First-principles data

According to PBEsol, cubic silver(I) hexafluoroantimonate (AgSbF6) [Fm-3m] has a Poisson's ratio (Voigt–Reuss–Hill average) of 0.401.
According to PBEsol, rock-salt VN [Fm-3m] (at 12 GPa) has a volume of 8.2 A^3/atom. When VN (Fm-3m) at ambient pressure is measured, the volume is 8.77 Å³/atom (diffraction).